Simulation summary

titanium tungsten silicide (TiWSi4) (F222) was studied in optB88-vdW (remark: doubtful: it includes the strain energy of another functional's geometry), where its formation energy equals -0.2 eV/atom. A 2D sheet of HfPtSSe3 (Cm) (1 layer) was studied in HSEsol, where its computed smallest direct gap equals 1.769 eV. Zr2Co6Cu6P7 (Pm) was studied in PET-OMat-S (machine-learned potential), where its bulk modulus equals 145 GPa. A sheet of GeBi2Te4 (R-3m) (2 layers) was studied in vdW-DF-cx, where its electron affinity equals 4.4 eV. Within HSE06, a (100)-oriented CuIn2PS2 surface (I-4m2) (4.0 Å film) is found to have an electron affinity of 3.8 eV. Vanadium at the zirconium position in ZrNbCN (P4/mmm) (12.5% V) was studied in WC, where its density of states within about 0.4 eV of the Fermi level equals 0.396 states/eV per atom. Within LDA, a (111)-oriented NaTl-type LiZn surface (Fd-3m) (10.7 Å film) is found to have a work function of 3.0 eV. In the lab, Cu3TaS4 (P-43m) shows a refractive index of 2.45 (film, at 477 nm, optical interference fringes). sulvanite-type copper tantalum sulfide was studied in GGA-PBEsol, where its mean electronic relative permittivity equals 6.473, its long-wavelength refractive index (mean over directions) equals 2.544 and its birefringence (extraordinary less ordinary index) equals 0.000. a (110)-oriented Rb2ClI surface (P4/mmm) (11.7 Å film) was studied in r²SCAN, where its surface energy equals 0.1 J/m2. A 2D sheet of vanadium(IV) selenide (P-3m1) (3 layers) was studied in LDA (remark: not the ground state), where its density of states within about 0.2 eV of the Fermi level equals 0.761 states/eV per atom and its largest spin moment on one atom equals 0.000 μB. When Ti2O3 (R-3c) is measured, the work function is 3.9 eV (single crystal, (10-12) face, UHV cleaved). a (001)-oriented Th2S3-type dititanium trioxide surface (8.2 Å film) was studied in AM05, where its work function equals 3.6 eV. a (100)-oriented strontium iron arsenide surface (I4/mmm) (7.9 Å film) was studied in GGA-PBE, where its density of states within about 0.2 eV of the Fermi level equals 0.743 states/eV per atom, its spin polarisation near the Fermi level equals 5.16 % and its largest spin moment on one atom equals 1.994 μB.